orthorhombic Pb2HfTiS6 (Amm2) by PBEsol -> average volume per atom 23.5 Å³/atom
orthorhombic Ga3AlP4 (Amm2) by GFN1-xTB (tight binding) -> average volume per atom 22.2 Å³/atom
orthorhombic CdZn2O3 (Imm2) by PET-OMAD-S (machine-learned potential) -> average volume per atom 13.1 Å³/atom
tetragonal CsMn2P2 (I4/mmm) by PW91 -> average volume per atom 21.5 Å³/atom; vs lab value: volume 23.87 Å³/atom (diffraction)
CrSi2 (P6422) by PBE -> average volume per atom 11.9 Å³/atom; vs lab value: volume 12.02 Å³/atom (diffraction)
CuGe2 (I4/mmm) by PBEsol -> average volume per atom 16.0 Å³/atom
orthorhombic Pd4S5F3 (Imm2), at 6 GPa by CHGNet 0.3.0 (machine-learned potential) -> average volume per atom 16.1 Å³/atom
hexagonal CrNbS4 (P-6m2) by LDA (remark: doubtful) -> average volume per atom 16.4 Å³/atom